How well do first-principles methods describe WP2 (Cmc21)?

Debye temperature
- experiment: 564 K (orthorhombic Cmc2_1, single crystal, calorimetric, heat capacity)
- calculated, DFT-r2SCAN: 530 K

Volume
- experiment: 14.64 Å³/atom (diffraction)
- calculated, r2SCAN+SOC: 14.78 Å³/atom
- calculated, PET-OMat-S (machine-learned potential): 14.9 Å³/atom
- calculated, HISS: 14.4 Å³/atom
- calculated, DFT (LDA): 14.27 Å³/atom
- calculated, SevenNet-l3i5 (machine-learned potential): 14.92 Å³/atom
- calculated, SevenNet-0 (machine-learned potential): 14.99 Å³/atom
- calculated, BLYP: 15.88 Å³/atom
- calculated, HSEsol+SOC: 14.28 Å³/atom
- calculated, DFT-r2SCAN: 14.79 Å³/atom
- calculated, DFT-PBEsol: 14.49 Å³/atom
- calculated, r2SCAN+rVV10: 14.69 Å³/atom
- calculated, PET-OMAD-S (machine-learned potential): 14.52 Å³/atom
- calculated, DFT-PBE: 14.91 Å³/atom
- calculated, DFT-HSE06: 14.53 Å³/atom

Bulk modulus
- experiment: 234 GPa (equation-of-state fit to compression data)
- calculated, DFT-r2SCAN: 198 GPa